{"formula": "monoclinic Ge3Si3N8", "sg": "No. 6", "case": "V_Si⁰ center (site 2 of 3), 42-atom host supercell, chemical potentials taken from the elemental phases", "xc": "GGA-PBE", "remark": "doubtful", "E_form [eV]": 11.03}
{"formula": "monoclinic InAl5N6", "sg": "No. 8", "case": "V_Al⁰ center (site 3 of 5), 24 atoms/cell", "xc": "GGA-PBEsol", "remark": "doubtful: the moment doesn't fit the electron count, so bands are partly filled on this k-mesh", "total magnetization of the cell [Bohr magnetons]": 1.602, "largest local spin magnetic moment μ_spin [Bohr magnetons]": 0.441}
{"formula": "monoclinic PtNiCu2", "sg": "No. 12", "xc": "optB88-vdW", "remark": "doubtful: it includes the strain energy of another functional's geometry", "ΔH_f [eV per atom]": -0.07}
{"formula": "monoclinic SnGe2Si3N8", "sg": "No. 5", "case": "In_Si center (site 1 of 2), 1-in-6 replacement", "xc": "DFT-LDA", "total magnetization of the cell [Bohr magnetons]": 0.965, "largest local spin magnetic moment μ_spin [Bohr magnetons]": 0.085}
{"formula": "NiAgAl2", "sg": "R3m", "case": "(11-20) surface, 7.1 Å film", "xc": "GGA-PBE", "avg. NN distance r_NN [angstrom]": 2.528, "vertical distance between the film's topmost and bottommost nuclei [angstrom]": 5.778, "minimum interatomic distance [angstrom]": 2.311}
{"formula": "Ni8Al4BiSb3", "sg": "Cm", "xc": "DFT-LDA", "average distance from Bi to its 15 nearest neighbors [angstrom]": 2.984, "average distance from Sb to its 15 nearest neighbors [angstrom]": 2.962}
{"formula": "tetragonal TiNbRu2", "sg": "No. 123", "xc": "SevenNet-0 (machine-learned potential)", "average volume per atom [Å³ per atom]": 15.4}
{"formula": "triclinic Ga6AsP4N", "sg": "No. 1", "xc": "GGA-PBE", "average distance from As to its 4 nearest neighbors [angstrom]": 2.430}
{"formula": "triclinic SiGe3N4O2", "sg": "No. 1", "case": "Se_N center (site 2 of 4), 1-in-12 replacement", "xc": "LAK", "remark": "doubtful: it includes the strain energy of another functional's geometry", "substitutional energy [eV]": 4.45}
{"formula": "orthorhombic VCrO2Cl2", "sg": "No. 25", "case": "2D sheet, 3-layer slab", "xc": "rev-vdW-DF2", "magnetization M [μ_B/atom]": 0.83}
{"formula": "bcc mercury", "xc": "GGA-PBE", "average volume per atom [Å³ per atom]": 29.4, "experimental value": "Hg (P21/c): volume 45.13 Å³/atom (diffraction)"}
{"formula": "monoclinic PdTaNbSe6", "sg": "No. 8", "case": "P_Se center (site 1 of 6), 1-in-30 replacement", "xc": "rVV10", "substitutional energy [eV]": 1.07}